DFT results

cubic Ni3Sb (Pm-3m, no. 221)
functional: DFT-LDA
DOS near EF (about ±0.2 eV): 0.918 states/eV per atom
average electron speed at the Fermi level: 2.584 10⁵ m/s

NiAg2Cu4 (I4mm), -4.5% biaxial strain in the (001) plane
functional: revTPSS
DOS near EF (about ±0.2 eV): 0.400 states/eV per atom

tetragonal NiRu (P4/mmm, no. 123)
functional: WC
DOS near EF (about ±0.2 eV): 1.364 states/eV per atom
average electron speed at the Fermi level: 3.806 10⁵ m/s

cubic Ti4C3N (Pm-3m, no. 221)
functional: DFT-LDA
DOS near EF (about ±0.2 eV): 0.218 states/eV per atom
Voigt–Reuss–Hill shear modulus: 215.5 GPa
Hill-averaged Young's modulus: 518.7 GPa
elastic constant C11: 617.3 GPa
elastic constant C12: 128.9 GPa
elastic constant C44: 198.2 GPa

monoclinic Sb2RuAlO6 (C2/m, no. 12), under 12 GPa pressure
functional: RPBE
DOS near EF (about ±0.2 eV): 0.320 states/eV per atom
spin polarization around the Fermi energy: -19.52 %

LiPtCd2 (Fm-3m), on the lattice of LiPtGa2
functional: WC
DOS near EF (about ±0.2 eV): 0.275 states/eV per atom
average electron speed at the Fermi level: 11.75 10⁵ m/s

B20 MnSi, -1.5% biaxial strain parallel to (001)
functional: GGA-PBEsol
DOS near EF (about ±0.2 eV): 0.673 states/eV per atom
spin polarization around the Fermi energy: -40.78 %
highest spin magnetic moment among all atomic sites: 0.932 μ_B
measured: unstrained MnSi (cubic B20, P213): ordered moment 0.4 μB (for Mn, 0 K)

hcp Ru (P63/mmc), at 5 GPa
functional: MS2
DOS near EF (about ±0.2 eV): 0.764 states/eV per atom
average electron speed at the Fermi level: 6.733 10⁵ m/s

BiFeO3 (R3c), no spin
functional: GGA-PBE
DOS near EF (about ±0.2 eV): 1.012 states/eV per atom

tetragonal Ti2AgIn (P4mm, no. 99), under uniaxial strain of +2% in the [100] direction
functional: GGA-PBEsol
DOS near EF (about ±0.2 eV): 0.873 states/eV per atom
average electron speed at the Fermi level: 2.908 10⁵ m/s

Fe5Co4Ni (R-3m), +0.75% biaxial strain in the (0001) plane
functional: GGA-PBEsol
remark: doubtful: the average over energy may be far from the value at the Fermi level itself, and can even change the other way
DOS near EF (about ±0.2 eV): 1.020 states/eV per atom
spin polarization around the Fermi energy: -71.07 %

tetragonal Cd3SnTe4 (P4/mmm, no. 123)
functional: rSCAN
DOS near EF (about ±0.2 eV): 0.223 states/eV per atom

tetragonal Ni5Zn4Ga (P4/m, no. 83), under uniaxial strain of -1.2% in the [001] direction
functional: GGA-PBE
DOS near EF (about ±0.2 eV): 0.495 states/eV per atom
strain-induced change in total energy: 0.366 meV per atom
axial stress under uniaxial loading (tensile positive): -1.012 GPa

orthorhombic TaRuIrCo (Pmmm, no. 47), under uniaxial strain of -1.6% in the [100] direction
functional: WC
DOS near EF (about ±0.2 eV): 0.922 states/eV per atom
average electron speed at the Fermi level: 3.711 10⁵ m/s

orthorhombic PtPdSi2 (Pmc2_1, no. 26), +2% biaxial strain parallel to (001)
functional: AM05
DOS near EF (about ±0.2 eV): 0.258 states/eV per atom

NbFeCo3Cu3 (P-4m2)
functional: GGA-PBEsol
DOS near EF (about ±0.2 eV): 0.605 states/eV per atom
spin polarization around the Fermi energy: -61.46 %
highest spin magnetic moment among all atomic sites: 2.794 μ_B